Computed values

LDA predicts that Al1 S3 Si1 (space group P3̄1m) has an atomic volume of 18.8 Å³ per atom. LDA predicts that PbGe3STe2Se (space group Cm) has an atomic volume of 24.6 Å³ per atom. vdW-DF-C09 gives In3 O4 V1 (space group Imm2) an atomic volume of 17.9 Å³ per atom. GGA-PBEsol predicts that Ag2 Cl1 I1 (space group I4̄2d) has an atomic volume of 29.2 Å³ per atom. PET-OMAD-S (machine-learned potential) predicts that H4 Li3 Na1 Se4 (space group P2) has an atomic volume of 19.0 Å³ per atom. rev-vdW-DF2 gives Ga1 In3 S2 Te2 (space group Pm) an atomic volume of 30.1 Å³ per atom. EAM (force field) gives A15 tantalum an atomic volume of 18.5 Å³ per atom. When Ta (P-421m) is measured, the volume is 18.41 Å³/atom (diffraction). EAM (force field) gives Fe4 Mo1 Pt6 W1 (space group I4/mmm) an atomic volume of 13.9 Å³ per atom. GAM predicts that Ru3 Ta1 (space group Pm3̄m) has an atomic volume of 14.7 Å³ per atom. GGA-PBEsol predicts that manganese distannide (space group I4/mcm) has an atomic volume of 18.7 Å³ per atom. Experiment gives it a volume of 20.13 Å³/atom (diffraction). SevenNet-l3i5 (machine-learned potential) predicts that Au2 Bi1 Sn1 (space group Pmmn) (remark: doubtful: it relaxed to a cell whose proportions differ from the given one's by over 8%) has an atomic volume of 25.0 Å³ per atom. r²SCAN predicts that Fe2 Ti1 Zr1 (space group P4/mmm) has an atomic volume of 14.2 Å³ per atom.